- Ca1 O6 Ru2 Sr1 (space group I$\bar{4}$2m, #121), biaxially strained by -2.4% in the (001) plane: PBE calculated VBM–CBM gap 0.00 eV
- Hf2 N3 Zr2 (space group R3m, #160), biaxially strained by -0.8% in the (0001) plane: PBE calculated VBM–CBM gap 0.00 eV
- Ag3 Zn1 (space group Cmmm, #65): r2SCAN calculated VBM–CBM gap 0.00 eV
- N6 Nb3 Ti2 Zr1 (space group P3m1, #156): rev-vdW-DF2 calculated VBM–CBM gap 0.00 eV
- Nb1 S6 W2, ultrathin sheet, strained +1% along both in-plane axes: r2SCAN+rVV10 calculated VBM–CBM gap 0.00 eV
- Al2 Pt1 Rh1 (space group C2/m, #12), at the lattice parameters of RhCuAl$_2$: PW91 calculated VBM–CBM gap 0.00 eV
- cadmium telluride, ε_[111] = -4.5%, uniaxial: PBEsol calculated VBM–CBM gap 0.42 eV [experiment: unstrained CdTe (cubic, F-43m): band gap 1.45 eV]
- S3 Sn1 Te1 W1 (space group P2$_1$/m, #11): rVV10 calculated VBM–CBM gap 0.00 eV
- Ga1 N3 Sc1 Y1 (space group P3m1, #156): GW (G₀W₀@PBE) calculated VBM–CBM gap 1.53 eV
- Hf1 Si4 Ta1 Ti2 (space group Pmmm, #47), under 12 GPa: optB88-vdW calculated VBM–CBM gap 0.00 eV
- PtAs2 (space group C2/c): HSE06 calculated VBM–CBM gap 0.96 eV [experiment: PtAs2 (Pa-3): band gap 0.5 eV]
- Br3 Cl3 Cs2 Pb2 (space group P$\bar{4}$m2, #115): HSE06@PBE calculated VBM–CBM gap 2.19 eV [experiment: CsPbBr1.5Cl1.5 (alloy, Pnma): band gap 2.6 eV (diffuse reflectance)]
- Mo1 N2 Nb1 (space group P$\bar{3}$m1, #164), -3% strain along [0001], no Poisson relaxation: PBEsol calculated VBM–CBM gap 0.00 eV
- Nb1 Re1 S2 Se2 (space group R3m, #160), biaxially strained by +2% in the (0001) plane: PBE calculated VBM–CBM gap 0.00 eV
- β-Y2Si2O7 (space group C2/m): GW (G₀W₀@PBE) calculated VBM–CBM gap 6.95 eV
- tantalum(V) oxide (space group Pmm2, #25): HSE06@PBE calculated VBM–CBM gap 3.79 eV [experiment: Ta2O5 (phase not stated): band gap 4.2 eV (300 K)]
- Al1 Ga2 N6 Sc3 (space group Cm, #8): r2SCAN calculated VBM–CBM gap 2.86 eV
- Si1 Sn1 (space group Cm, #8), ε_[010] = -0.75%, uniaxial: r2SCAN calculated VBM–CBM gap 0.00 eV
- B1 C2 N1 (space group P222$_1$, #17), under 2 GPa: PBE calculated VBM–CBM gap 2.12 eV [experiment: B1 C2 N1 (phase not stated) at ambient pressure: band gap 2.0 eV]
- portlandite CaH$_2$O$_2$, biaxially strained by -0.75% in the (0001) plane: GW (G₀W₀@LDA) calculated VBM–CBM gap 7.02 eV
- Na1 O6 Y1 Zr2 (space group Amm2, #38), under 3 GPa: HSE06@PBE calculated VBM–CBM gap 4.97 eV
- Li1 Na1 Nb2 O6 (space group R3, #146), biaxially strained by -1.2% in the (0001) plane: GLLB-SC calculated VBM–CBM gap 5.60 eV
- Al1 In3 N4 (space group P$\bar{4}$3m, #215): GW (G₀W₀@PBE) calculated VBM–CBM gap 1.10 eV
- tetragonal CsO2 (space group I4/mmm), at 1 GPa: PBEsol calculated VBM–CBM gap 0.00 eV
- palladium ditelluride (space group P$\bar{3}$m1, #164), under 6 GPa: LDA calculated VBM–CBM gap 0.00 eV [experiment: PdTe2 (C6, P-3m1) at ambient pressure: band gap 0 eV (a metal, no gap)]
- Ba2 La1 O6 Ta1 (space group C2/m, #12), biaxially strained by +2% in the (001) plane: PBEsol0 calculated VBM–CBM gap 5.72 eV
- Hf1 S2 Se2 Ti1 (space group P3m1, #156): HSE06 (remark: doubtful: the step to a band edge, which was taken from another method's bands, may not hold here) calculated VBM–CBM gap 0.52 eV
- GaAlNSb (space group Pmc21): HSE06 calculated VBM–CBM gap 0.00 eV
- Bi1 Cu1 I6 K2 (space group Fm$\bar{3}$m, #225): PBE calculated VBM–CBM gap 0.22 eV
- MnPSe3 (space group C2/m): rev-vdW-DF2 calculated VBM–CBM gap 0.00 eV [experiment: MnPSe3 (R-3): band gap 2.5 eV]
- barium chloride (space group P$\bar{3}$m1, #164): GW (G₀W₀@PBE) calculated VBM–CBM gap 7.31 eV
- YTaO4 (space group P-4m2), at 16 GPa: PBE0@PBE calculated VBM–CBM gap 4.96 eV [experiment: YTaO4 (phase not stated) at ambient pressure: optical gap 5.0 eV (luminescence excitation spectrum)]